K3HTe (Pm-3m) / r2SCAN meta-GGA / G 13 GPa / E-modulus 31 GPa
Mg8Ti4O7N5 (C2/m, No. 12) / r2SCAN meta-GGA / G 157 GPa / E-modulus 373 GPa
AgTe3 (Im-3m) / r2SCAN+rVV10 / G 24 GPa / E-modulus 64 GPa
beta-Mg2SiO4 / r2SCAN meta-GGA / G 115 GPa / E-modulus 283 GPa [observed: shear modulus 114 GPa (β-phase, 298 K, Voigt-Reuss-Hill average); Mg2SiO4 (Pnma): Young's modulus 198 GPa (296 K, from the bulk modulus and Poisson's ratio measured by Chung)]
K2Pd (I4/mmm, No. 139) / r2SCAN meta-GGA / G 4 GPa / E-modulus 12 GPa
K3Nd4InTe8 (R-3m) / r2SCAN+rVV10 / G 19 GPa / E-modulus 48 GPa
ScTaMn3Co (P213, No. 198) / r2SCAN meta-GGA / G 83 GPa / E-modulus 204 GPa
Mg2InBi2 (P-3m1, No. 164) / r2SCAN meta-GGA / G 11 GPa / E-modulus 29 GPa
Li2In2TeS3 (C2) / r2SCAN+rVV10 / G 16 GPa / E-modulus 43 GPa
Bi4CdS7 (P-3m1, No. 164) / r2SCAN+rVV10 / G 22 GPa / E-modulus 55 GPa
ZnMo2O4 (Pnma, No. 62) / r2SCAN+U / G 59 GPa / E-modulus 159 GPa
TiVTc2 (P4/mmm) / r2SCAN meta-GGA / G 102 GPa / E-modulus 269 GPa
YIr2Ge2 (P4/nmm, No. 129) / r2SCAN meta-GGA / G 53 GPa / E-modulus 144 GPa
CuAlO2 (Pna21) / r2SCAN+U / G 34 GPa / E-modulus 95 GPa
Li3AgPb2Te4 (P3m1, No. 156) / r2SCAN+rVV10 / G 19 GPa / E-modulus 50 GPa
In3SnO6 (P-1, No. 2) / r2SCAN+rVV10 / G 53 GPa / E-modulus 143 GPa
Ba2HgTaO6 (Fm-3m) / r2SCAN+rVV10 / G 32 GPa / E-modulus 89 GPa
GdTaRu2 (Fm-3m, No. 225) / r2SCAN meta-GGA / G 65 GPa / E-modulus 175 GPa
NbSe4 (P4/mcc) / r2SCAN meta-GGA / G 40 GPa / E-modulus 97 GPa
CuGe2AsTe (P21/c, No. 14) / r2SCAN+rVV10 / G 13 GPa / E-modulus 35 GPa
SrCaVMoO6 (P21, No. 4) / r2SCAN+U / G 91 GPa / E-modulus 232 GPa
Li2AgAu (Fm-3m, No. 225) / GGA-PBEsol / G 15 GPa / E-modulus 41 GPa
SbOF (P212121, No. 19) / r2SCAN+D4 / G 13 GPa / E-modulus 31 GPa
Sc2Ti5O13 (P-1, No. 2) / r2SCAN meta-GGA / G 97 GPa / E-modulus 248 GPa